orthorhombic IrY2Si (No. 38), -2% uniaxial strain along [001] by DFT-r2SCAN -> cell length a 3.995 Å, lattice parameter b 4.203 Å, c-axis length 10.43 Å, density 7.550 g/cm^3, average nearest-neighbour interatomic distance 2.719 Å, shortest bond length from Ir to its first coordination sphere 2.465 Å
trigonal Lu2CN2O2 (No. 164) by DFT-r2SCAN -> cell length a 3.614 Å, c-axis length 8.098 Å, density 7.650 g/cm^3, average nearest-neighbour interatomic distance 1.766 Å
cubic ZnRuBa2O6 (No. 225), -2% uniaxial strain along [111] by DFT-r2SCAN (remark: not the ground state) -> cell length a 8.042 Å, density 6.861 g/cm^3, average nearest-neighbour interatomic distance 2.119 Å, shortest bond length from O to its first coordination sphere 1.924 Å, longest O bond length in the first coordination shell 2.097 Å, average lateral strain 0.518 %
rhombohedral Ga4InPAs4 (No. 160) by DFT-HSE06 -> cell length a 4.044 Å, c-axis length 49.73 Å, density 5.122 g/cm^3, average nearest-neighbour interatomic distance 2.450 Å, shortest bond length from P to its first coordination sphere 2.372 Å, longest P bond length in the first coordination shell 2.445 Å
monoclinic Pt2NbTa (No. 12), +1.6% biaxial strain in the (001) plane by DFT-r2SCAN -> cell length a 9.413 Å, lattice parameter b 5.667 Å, c-axis length 6.833 Å, density 16.68 g/cm^3, average nearest-neighbour interatomic distance 2.820 Å, shortest bond length from Pt to its first coordination sphere 2.816 Å
trigonal HgPbSSe (No. 156) by DFT-r2SCAN -> cell length a 4.293 Å, c-axis length 7.179 Å, density 7.519 g/cm^3, average nearest-neighbour interatomic distance 2.644 Å
tetragonal SnMnBa (No. 129) by r²SCAN+rVV10 -> cell length a 4.795 Å, c-axis length 7.980 Å, density 5.629 g/cm^3, average nearest-neighbour interatomic distance 3.086 Å
monoclinic PtSn2HfS8 (No. 12) by DFT-HSE06 -> cell length a 12.48 Å, lattice parameter b 7.386 Å, c-axis length 7.122 Å, density 5.276 g/cm^3, average nearest-neighbour interatomic distance 2.459 Å, ∠(a, c) of the conventional cell 123.7 degrees
orthorhombic B3AlP3As (No. 38), at 4.5 GPa by DFT-r2SCAN -> cell length a 3.350 Å, lattice parameter b 6.855 Å, c-axis length 9.708 Å, density 3.385 g/cm^3, average nearest-neighbour interatomic distance 2.048 Å, shortest bond length from As to its first coordination sphere 2.023 Å
rhombohedral ZnMg4Se5 (No. 160) by DFT-r2SCAN -> cell length a 4.162 Å, c-axis length 51.11 Å, density 3.622 g/cm^3, average nearest-neighbour interatomic distance 2.535 Å, shortest bond length from Mg to its first coordination sphere 2.554 Å, longest Mg bond length in the first coordination shell 2.579 Å
LaNi2P2 (I4/mmm), at 7.5 GPa by DFT-r2SCAN -> cell length a 3.943 Å, c-axis length 9.399 Å, density 7.233 g/cm^3, average nearest-neighbour interatomic distance 2.425 Å, shortest bond length from Ni to its first coordination sphere 2.270 Å, longest Ni bond length in the first coordination shell 2.270 Å [measured: LaNi2P2 (I4/mmm) at ambient pressure: a = 4.01, c = 9.604 Å (295 K, X-ray diffraction)]
ZrAuCu4 (F-43m) by DFT-r2SCAN -> cell length a 6.920 Å, density 10.87 g/cm^3, average nearest-neighbour interatomic distance 2.582 Å
hexagonal AlTa2ZrC2 (No. 194) by DFT-r2SCAN -> cell length a 3.164 Å, c-axis length 19.27 Å, density 10.02 g/cm^3, average nearest-neighbour interatomic distance 2.310 Å
Cd3SSe2 (P3m1) by DFT-r2SCAN -> cell length a 4.280 Å, c-axis length 20.93 Å, density 5.273 g/cm^3, average nearest-neighbour interatomic distance 2.605 Å
titanite-type CaGe2O5 (C2/c), -1% biaxial strain in the (001) plane by DFT-r2SCAN -> cell length a 6.493 Å, lattice parameter b 8.699 Å, c-axis length 6.897 Å, density 4.899 g/cm^3, average nearest-neighbour interatomic distance 1.833 Å, shortest bond length from Ca to its first coordination sphere 2.271 Å [measured: unstrained CaGe2O5 (phase not stated): density = 4.86 g/cm³]
cubic MoWV2 (No. 225), at 3 GPa by DFT-r2SCAN -> cell length a 6.098 Å, density 11.18 g/cm^3, average nearest-neighbour interatomic distance 2.641 Å